A sheet of Hf2SSe3 in C2/m (1 layer) was studied in PBE+D3(BJ), where its ionization potential equals 5.60 eV.
A neutral C vacancy (site 2 of 5) in Ti2Si3C5 in P3m1 (30-atom cell) was studied in PBE0, where its calculated widest gap near the Fermi level equals 1.482 eV and its calculated gap between filled and empty levels equals 0.000 eV.
Within PET-OMat-S (machine-learned potential), intermetallic Fe5Co4Pt in P4/mmm is found to have an elastic constant C44 of 112.9 GPa and a Poisson's ratio (Hill average) of 0.321.
A cadmium substitutional on sodium (Cd_Na) (9-fold site) in Na3As-type trisodium antimonide (sublattice concentration 1/18) was studied in GGA-PBE (remark: doubtful), where its net spin moment of the cell equals 0.008 μB and its largest spin moment on one atom equals 0.000 μB.
Within WC, the (110) surface of rock-salt TiN in Fm-3m (10.3 Å film) is found to have a density of states within about 0.2 eV of the Fermi level of 0.428 states/eV per atom.
A neutral Li interstitial in LiPF6 in R-3 (under +3% of biaxial strain in the (0001) plane (on the ordered crystal's own axes), 32-atom cell) was studied in GGA-PBE, where its net spin moment of the cell equals 1 μB and its largest spin moment on one atom equals 0.361 μB.
Within vdW-DF-cx, a neutral vacancy on the aluminum sublattice (V_Al) (site 5 of 5) in intermetallic Ti2NbAl9 in C2/m (36-atom cell, chemical potentials of the pure elements) (remark: doubtful: it includes the strain energy of another functional's geometry) is found to have a formation energy of 2.74 eV.
As measured, bulk GaN (P63mc) has a band gap of 3.5 eV (bulk). a wurtzite gallium mononitride(10-10) slab (t_film = 11.2 Å) was studied in GGA-PBEsol, where its calculated smallest direct gap equals 1.564 eV.
tantalum niobium nitride (TaNb2N5) in Cmc2_1 was studied in GGA-PBEsol, where its density equals 7.167 g/cm³, its mean distance to the nearest neighbour equals 1.991 Å, its lattice constant a equals 3.873 Å, its lattice constant b equals 10.22 Å, its lattice constant c equals 10.23 Å and its mean distance from Ta to its 6 nearest neighbours equals 2.079 Å.
Within MACE-MPA-0 (machine-learned potential), a neutral vacancy on the cesium sublattice (V_Cs) in CsBC7 in Amm2 (36-atom cell, chemical potentials of the pure elements) is found to have a formation energy of 0.90 eV.
A bismuth substitutional on silicon (Bi_Si) in PtPdGeSi in Pmn2_1 (25% Bi-doped) was studied in GGA-PBEsol, where its lattice constant a equals 3.633 Å, its lattice constant b equals 5.743 Å, its lattice constant c equals 6.296 Å, its mean distance from the doped site to its 8 nearest neighbours equals 2.872 Å and its change in volume per atom equals 6.747 %.
Within AM05, the (100) surface of orthorhombic MgSiN2 in Pna21 (13.2 Å film) (remark: doubtful: it includes the strain energy of another functional's geometry) is found to have a surface energy of 2.07 J/m2.
an intermetallic PtNi3(100) slab in C2/m (t_film = 8.5 Å) was studied in GGA-PBE, where its mean distance to the nearest neighbour equals 2.514 Å, its distance between the film's outermost nuclei equals 6.443 Å and its shortest distance between two atoms equals 2.490 Å.
intermetallic AgCuSn in I4/mmm was studied in GGA-PBE, where its density of states within about 0.2 eV of the Fermi level equals 0.338 states/eV per atom, its shear modulus (Hill average) equals 13.69 GPa, its Young's modulus (Hill average) equals 38.53 GPa, its elastic constant C11 equals 96.31 GPa, its elastic constant C12 equals 37.65 GPa and its elastic constant C13 equals 62.84 GPa.
Within GGA-PBE, ordered Hf0.5Zr0.5O2 in P2_1/c is found to have a volume of 12.9 Å³/atom.
Within GGA-PBEsol, ordered Cd0.75Zn0.25Te0.5Se0.5 in Cmm2 is found to have an electron effective mass of 0.06 m_e.
The (111) surface of antifluorite K2PtCl6 in Fm-3m (17.3 Å film) was studied in HSE06@PBE, where its calculated band gap equals 3.28 eV.
ordered Hf0.75Zr0.25STe in Cm was studied in rSCAN, where its density of states within about 0.4 eV of the Fermi level equals 0.163 states/eV per atom.
La5YTa2O14 in C2/m was studied in r²SCAN, where its density equals 7.041 g/cm³, its mean distance to the nearest neighbour equals 2.151 Å, its lattice constant a equals 7.517 Å, its lattice constant b equals 11.15 Å, its lattice constant c equals 7.704 Å and its β of the conventional cell equals 90.15 °.
Within rigid-ion Morse (force field), ordered Ba0.5Sr0.5ZrO3 in I-42m is found to have a bulk modulus of 158 GPa.
Measurements on the (111) surface of Pd (Fm-3m) find a work function of 5.55 eV ((111) face). Within GGA-PBEsol, a face-centered cubic palladium(111) slab (t_film = 6.7 Å) is found to have a work function of 5.40 eV.
A tin substitutional on aluminum (Sn_Al) (site 1 of 2) in scandium indium aluminum oxide (ScInAl2O6) in R3 (sublattice concentration 1/8) was studied in GGA-PBEsol (remark: doubtful), where its net spin moment of the cell equals 0.015 μB and its largest spin moment on one atom equals 0.000 μB.
MoRu2Al in Fm-3m was studied in GGA-PBE, where its density of states within about 0.4 eV of the Fermi level equals 0.781 states/eV per atom.
Pb3SiGe4 in P-43m was studied in GGA-PBE, where its lattice constant a equals 6.225 Å, its density equals 6.472 g/cm³, its mean distance to the nearest neighbour equals 2.599 Å and its mean distance from Pb to its 4 nearest neighbours equals 2.768 Å.